| formula | space group | experimental value | functional | result |
|---|---|---|---|---|
| La₂CuZnSi₂ | P-6m2, #187 | - | DFT (r2SCAN) | formation enthalpy -0.7 eV per atom |
| tetragonal lanthanum niobate | - | LaNbO4 (C2/c): volume 13.95 Å³/atom (diffraction) | hybrid DFT (HSE06) | volume 14 Å³/atom |